Computed values

| compound | symmetry | case | functional | remark | result | experiment |
|---|---|---|---|---|---|---|
| γ-TiAl | - | periodic 1/1 multilayer | PBEsol | doubtful | resistivity from phonons at 300 K (along c) 30.85 μΩ cm; electron-phonon coupling constant λ 0.434 | TiAl (phase not stated): resistivity = 48.5 μΩ cm (fused sample) |
| 9R Li | R-3m, no. 166 | - | r2SCAN+D4 | - | volume 20.9 Å³ per atom | volume = 21.06 Å³/atom (20 K, diffraction) |
| CdCl2 | R-3m | +2.4% biaxial strain in the (0001) plane | PBE+D3(BJ) | - | lowest optical phonon at the zone centre (negative if imaginary) 125.8 cm⁻¹; mean lattice thermal conductivity at 300 K 1.733 W/(m K); lattice thermal conductivity across the c axis at 300 K 2.235 W/(m K); lattice thermal conductivity along the c axis at 300 K 0.730 W/(m K); mean lattice thermal conductivity at 300 K with a single isotope of each element 1.741 W/(m K) | - |
| Pt2Al3 | P-3m1, no. 164 | +0.5% uniaxial strain parallel to [0001] | PBEsol | - | resistivity at 300 K 6.2 μΩ cm | - |